Simulation summary

crystal & symmetry & system & experiment & theory & remark & result \\
\hline
O3-NaRhO2 & R-3m & under +0.75% of biaxial strain in the (0001) plane & unstrained NaRhO2 (R-3m): a = 3.097, c = 15.527 Å (diffraction) & DFT-PBEsol & - & unit-cell parameter a 3.145 Å; c 15.13 Å \\
S$_{8}$Sn$_{3}$Zr & C2/m, No. 12 & - & - & r2SCAN+D3(BJ) & - & enthalpy of formation -0.87 eV/atom \\
Al$_{3}$CoNi$_{2}$ & P$\bar{3}$m1, No. 164 & - & - & PET-MAD-S 1.6 (machine-learned potential) & - & average volume per atom 11.6 Å³ per atom \\
Ga$_{4}$Ti$_{2}$Y & I4/mmm, No. 139 & neutral Ti on the Ga site ($\mathrm{Ti_{Ga}}$), 28-atom cell & - & r2SCAN+rVV10 & - & DOS near E$_{F}$ (about ±0.4 eV) 0.739 states/eV per atom \\
TaNbC2 & P-6m2 & - & - & DFT-PBE & - & DOS near E$_{F}$ (about ±0.4 eV) 0.435 states/eV per atom \\
BiSbSeTe$_{2}$ & - & neutral Bi on the Se site ($\mathrm{Bi_{Se}}$) in a sheet, 20-atom cell & - & DFT (LDA) & doubtful & net spin magnetic moment per cell 0.000 μB; maximum local spin moment 0.000 μB \\
HfS$_{5}$SeSn$_{2}$ & Cm, No. 8 & two-dimensional crystal, 1 layer & - & HSE06@PBE & doubtful & CBM depth below vacuum 5.31 eV \\
ordered Mg$_{0.5}$Zn$_{0.5}$O & Ama2, No. 40 & Ga atom occupying a Zn lattice site ($\mathrm{Ga_{Zn}}$) (site 1 of 2), 1 in 8 & - & DFT (LDA) & doubtful: it includes the strain energy of another functional's geometry & substitution energy -0.03 eV \\
alpha-iron sesquioxide & - & P atom occupying an O lattice site ($\mathrm{P_{O}}$), 8.33% P & - & DFT-r2SCAN & - & DOS near E$_{F}$ (about ±0.4 eV) 0.344 states/eV per atom; DOS spin polarization near E$_{F}$ -58.52 %; net spin magnetic moment per cell 30.9 μB; maximum local spin moment 4.117 μB \\
SrGa2In2 & Imm2 & (010) surface, 4.9 Å film & - & DFT-PBE & - & DOS near E$_{F}$ (about ±0.2 eV) 0.640 states/eV per atom \\
ordered W$_{0.25}$Mo$_{0.75}$Te$_{0.5}$S$_{1.5}$ & Pm, No. 6 & - & - & rev-vdW-DF2 & doubtful & CBM effective mass 0.63 m_e \\
MgMnO2 & C2/m & - & - & DFT-r2SCAN & - & unit-cell parameter a 5.232 Å; unit-cell edge length b 3.050 Å; c 5.327 Å \\
ordered W$_{0.5}$Mo$_{0.5}$Se$_{2}$ & P$\bar{3}$m1, No. 164 & neutral Se on the Mo site ($\mathrm{Se_{Mo}}$), 36-atom cell & - & r2SCAN+D3(BJ) & doubtful & net spin magnetic moment per cell 0.125 μB; maximum local spin moment 0.053 μB \\
(010) OP$_{2}$Si$_{2}$ surface & Cmc2$_{1}$, No. 36 & 9.5 Å film & - & DFT-PBE & - & ionisation energy 5.24 eV \\
titanium(III) oxybromide (TiOBr) & Pmmn, No. 59 & two-dimensional crystal, 2 layers & - & DFT (LDA) & - & energy of cleavage 0.33 J m⁻² \\
Li2GaPTe & P4/mmm & (110) surface, 5.1 Å film & - & DFT-PBEsol & - & DOS near E$_{F}$ (about ±0.2 eV) 0.534 states/eV per atom \\